Computed values

Calculations on MnGeSSe (Pmn2₁) with rev-vdW-DF2 yield a near-Fermi-level density of states (DOS, window half-width ≈ 0.2 eV) of 0.196 states/eV per atom, a spin polarization near the Fermi level of 6.51 % and a largest local spin magnetic moment μ_spin of 4.281 μB.
Calculations on Si₂CGe (Pm) with PBEsol yield a near-Fermi-level density of states (DOS, window half-width ≈ 0.2 eV) of 0.170 states/eV per atom.
Calculations on AlB2-type ZrB2 (P6/mmm) with PBEsol+SOC yield a near-Fermi-level density of states (DOS, window half-width ≈ 0.2 eV) of 0.105 states/eV per atom.
With SCAN, we obtain for CoCuAl₂ (P4/mmm) a near-Fermi-level density of states (DOS, window half-width ≈ 0.2 eV) of 0.281 states/eV per atom, an average electron speed at the Fermi level of 7.388 10⁵ m/s, a spin polarization near the Fermi level of 2.01 % and a largest local spin magnetic moment μ_spin of 0.727 μB.
With r²SCAN, we obtain for L12 scandium trialuminide a near-Fermi-level density of states (DOS, window half-width ≈ 0.2 eV) of 0.290 states/eV per atom, an average electron speed at the Fermi level of 8.247 10⁵ m/s, a G_Hill of 78.13 GPa, an aggregate Young's modulus Y (VRH) of 183.7 GPa, an elastic stiffness constant C11 of 194.0 GPa and an elastic stiffness constant C12 of 44.42 GPa. In the lab, ScAl3 (Pm-3m) shows a shear modulus of 68 GPa and a Young's modulus of 166 GPa (295 K).
With PBE+SOC, we obtain for PtAgCuAl (Pmmm) (+1% equibiaxial strain in (001)) a near-Fermi-level density of states (DOS, window half-width ≈ 0.2 eV) of 0.379 states/eV per atom and an average electron speed at the Fermi level of 6.666 10⁵ m/s.
With TPSS, we obtain for ZrHfSiGe (Pmmm) (on the lattice of ZrTiSiGe) a near-Fermi-level density of states (DOS, window half-width ≈ 0.2 eV) of 0.392 states/eV per atom and an average electron speed at the Fermi level of 5.174 10⁵ m/s.
With LDA, we obtain for Ga4NPAs2 (R3m) a near-Fermi-level density of states (DOS, window half-width ≈ 0.2 eV) of 0.067 states/eV per atom.
Calculations on Hf2CoPt3Si4 (C222) (on the lattice of Hf2CoNi3Si4) with PBE yield a near-Fermi-level density of states (DOS, window half-width ≈ 0.2 eV) of 0.498 states/eV per atom, a spin polarization near the Fermi level of 5.50 % and a largest local spin magnetic moment μ_spin of 0.372 μB.
Calculations on hcp copper (+1.6% equibiaxial strain in (0001)) with LDA (VWN) yield a near-Fermi-level density of states (DOS, window half-width ≈ 0.2 eV) of 0.321 states/eV per atom and an average electron speed at the Fermi level of 9.994 10⁵ m/s.
Calculations on PtCuAl₄ (I422) with RPBE yield a near-Fermi-level density of states (DOS, window half-width ≈ 0.2 eV) of 0.393 states/eV per atom.
With LDA, we obtain for SrCaRu₂O₆ (I-42m) a near-Fermi-level density of states (DOS, window half-width ≈ 0.2 eV) of 0.788 states/eV per atom, a spin polarization near the Fermi level of -11.43 % and a largest local spin magnetic moment μ_spin of 0.698 μB.
Calculations on Zr3NbN4 (Cmmm) (+3.38% shear strain between [001] and [010]) with r²SCAN yield a near-Fermi-level density of states (DOS, window half-width ≈ 0.2 eV) of 0.367 states/eV per atom.
Calculations on NaYBi (I4/mmm) (-1.5% biaxial strain in the (001) plane) with PBE yield a near-Fermi-level density of states (DOS, window half-width ≈ 0.2 eV) of 0.461 states/eV per atom, a strain energy Es of 4.741 meV/atom and a mean in-plane stress (negative in compression) of -1.677 GPa.
With PBE, we obtain for TaWS₄ (P-6m2) (-0.5% equibiaxial strain in (0001)) a near-Fermi-level density of states (DOS, window half-width ≈ 0.2 eV) of 0.384 states/eV per atom.
Calculations on VNCl (Cmmm) (under 2 GPa) with PBE yield a near-Fermi-level density of states (DOS, window half-width ≈ 0.2 eV) of 0.354 states/eV per atom, a spin polarization near the Fermi level of 62.24 % and a largest local spin magnetic moment μ_spin of 0.731 μB.
Calculations on MnHg2Sn2 (Fmmm) with vdW-DF-C09 yield a near-Fermi-level density of states (DOS, window half-width ≈ 0.2 eV) of 0.389 states/eV per atom, a spin polarization near the Fermi level of 46.36 % and a largest local spin magnetic moment μ_spin of 1.076 μB.
With LDA, we obtain for HFeSe₂ (Pnnm) (+3% equibiaxial strain in (100)) a near-Fermi-level density of states (DOS, window half-width ≈ 0.2 eV) of 0.567 states/eV per atom, a spin polarization near the Fermi level of 12.41 %, a largest local spin magnetic moment μ_spin of 0.684 μB, a strain energy Es of 13.16 meV/atom and a mean in-plane stress (negative in compression) of 5.217 GPa.
With PBEsol, we obtain for VMoN₂ (P3m1) a near-Fermi-level density of states (DOS, window half-width ≈ 0.2 eV) of 0.407 states/eV per atom.
Calculations on AuCu3Ge4 (P2/m) (-3% uniaxial strain along [100]) with LDA yield a near-Fermi-level density of states (DOS, window half-width ≈ 0.2 eV) of 0.335 states/eV per atom.
With PBE, we obtain for ZrWGe₂ (Immm) (using the ZrTaGe₂ cell parameters) a near-Fermi-level density of states (DOS, window half-width ≈ 0.2 eV) of 0.646 states/eV per atom and an average electron speed at the Fermi level of 5.168 10⁵ m/s.
With revPBE, we obtain for AuZn₂ (I4/mmm) a near-Fermi-level density of states (DOS, window half-width ≈ 0.2 eV) of 0.259 states/eV per atom and an average electron speed at the Fermi level of 11.96 10⁵ m/s.
Calculations on ZrNbC2 (R-3m) (on the lattice of VNbC2) with RPBE yield a near-Fermi-level density of states (DOS, window half-width ≈ 0.2 eV) of 0.269 states/eV per atom and an average electron speed at the Fermi level of 6.897 10⁵ m/s.
With AM05, we obtain for NbVN₂ (P3m1) (-1% equibiaxial strain in (0001)) a near-Fermi-level density of states (DOS, window half-width ≈ 0.2 eV) of 0.359 states/eV per atom.